formula, space group, system, theory, remark, result, observed
MgZn₄SeTe₄, No. 44, -, mBJ, -, computed smallest direct gap 2.455 eV, -
wolframite-type ScTaO4, P2/c, +1% uniaxial strain along [100], revPBE0+SOC, -, computed smallest direct gap 6.615 eV, -
ordered Rb₂S₀.₅Se₀.₅, No. 166, -, DFT (LDA), -, computed smallest direct gap 1.817 eV, -
HgYOSe, No. 5, -, DFT-PBEsol, -, computed smallest direct gap 1.756 eV, -
Mg₂TiO₄, No. 74, -, B3PW91, -, computed smallest direct gap 5.481 eV, -
TlTeH, No. 2, -, DFT-HSE06, -, computed smallest direct gap 0.750 eV, -
ZrHf2S2Se4, C2, -, DFT-HSE06, -, computed smallest direct gap 1.991 eV; hole mass (harmonic mean over directions) 0.594 m_e, -
ZnPb₅Se₆, No. 12, in the CdPb₅Se₆ lattice, DFT-HSE06, -, computed smallest direct gap 1.387 eV, -
Ca₃Sc₂O₆, No. 139, pressurized to 6 GPa, MN12-SX, -, computed smallest direct gap 4.327 eV, -
ScAgSSe, No. 8, "biaxial ε∥ = -2%, (010) plane", DFT-HSE06, -, computed smallest direct gap 2.413 eV, -
MgCN2, R-3m, +2.25% shear strain between [11-20] and [1-100], PBE0, -, computed smallest direct gap 6.580 eV; energy relative to the unstrained cell 0.909 meV/atom; shear stress 1.186 GPa, -
ordered Si₀.₅Ge₀.₅, No. 25, -, HISS, -, computed smallest direct gap 1.470 eV, -
BaCu₂GeSe₄, No. 23, "+1.5% equibiaxial strain in (001), other strain components zero", DFT-r2SCAN, -, computed smallest direct gap 0.518 eV, unstrained BaCu2GeSe4 (P3121): band gap = 1.88 eV (powder)
Li2TaNbO6, Amm2, -, DFT-r2SCAN, -, computed smallest direct gap 3.966 eV, -
Al4BP5, R3m, -, GW (G0W0 from HSE06), -, computed smallest direct gap 2.261 eV, -
InGa2Al3Sb6, P3m1, -1% biaxial strain in the (11-20) plane, AM05, doubtful: the gap is so narrow that the bands may be crossed or inverted, computed smallest direct gap 0.047 eV, -
MgCd₅S₆, No. 156, -, DFT (LDA), -, computed smallest direct gap 1.062 eV, -
CsBeAs, P63/mmc, -, GW (G0W0 from PBE), -, computed smallest direct gap 1.540 eV, -
LiSn₂I₅, No. 5, "uniaxial strain ∥ [100]: +2%, transverse dimensions constant", DFT-PBEsol, -, computed smallest direct gap 1.335 eV, -
HgN₂, No. 12, -, DFT-HSE06, -, computed smallest direct gap 1.771 eV, -
RbPtO₆I, No. 149, "biaxial ε∥ = +1.6%, (112̄0) plane", DFT-r2SCAN, -, computed smallest direct gap 2.550 eV, -
AlTe, No. 166, -, DD-r2SCANH, -, computed smallest direct gap 2.601 eV, -
ScIn₂AlN₄, No. 160, -, mBEEF, -, computed smallest direct gap 2.068 eV, -
TlPO₄, No. 82, -, DFT-HSE06, doubtful: it relaxed to a cell whose proportions differ from the given one's by over 8%, computed smallest direct gap 4.451 eV; hole mass (harmonic mean over directions) 3.102 m_e, -